{"formula": "ordered Mg0.25Cd0.25Zn0.5S", "sg": "#160", "case": "(0001) biaxial strain, ε = -0.75%", "xc": "r2SCAN", "atomic volume [A^3/atom]": 22}
{"formula": "SrScAg2Ga2", "sg": "#164", "xc": "HSE06", "atomic volume [A^3/atom]": 22}
{"formula": "Li2AgAsSeS3", "sg": "#8", "case": "(100) biaxial strain, ε = +2.4%", "xc": "PBEsol", "atomic volume [A^3/atom]": 22}
{"formula": "ordered MgHf0.5Zr0.5N2", "sg": "#10", "case": "(001) biaxial strain, ε = -2%", "xc": "PBEsol", "atomic volume [A^3/atom]": 11}
{"formula": "La2CoNiC", "sg": "#123", "xc": "HSE06", "atomic volume [A^3/atom]": 20}
{"formula": "CsTaCl3", "sg": "#194", "xc": "PBEsol", "remark": "doubtful: the cells may be in different spin or electronic states, so their differences needn't come from the stated change", "atomic volume [A^3/atom]": 26}
{"formula": "Pb6SSeTe4", "sg": "Cm", "case": "-2% biaxial strain in the (100) plane", "xc": "GFN1-xTB (tight binding)", "atomic volume [A^3/atom]": 27}
{"formula": "MgPbSSe", "sg": "#187", "case": "(0001) biaxial strain, ε = +0.8%", "xc": "SCAN", "atomic volume [A^3/atom]": 24}
{"formula": "PdNi6Au3Sn2", "sg": "#164", "xc": "r2SCAN", "atomic volume [A^3/atom]": 14}
{"formula": "ZnSbP", "sg": "#156", "xc": "PBEsol", "atomic volume [A^3/atom]": 19}
{"formula": "ThSi2-type YSi2", "sg": "#141", "case": "(001) biaxial strain, ε = +1.2%", "xc": "PET-OMat-S (machine-learned potential)", "atomic volume [A^3/atom]": 19, "experiment": "unstrained YSi2 (P6/mmm): volume 17.53 Å³/atom (diffraction)"}
{"formula": "Lu2Cu2SrPbS6", "sg": "Amm2", "case": "+0.75% uniaxial strain along [100]", "xc": "HSE06", "atomic volume [A^3/atom]": 21}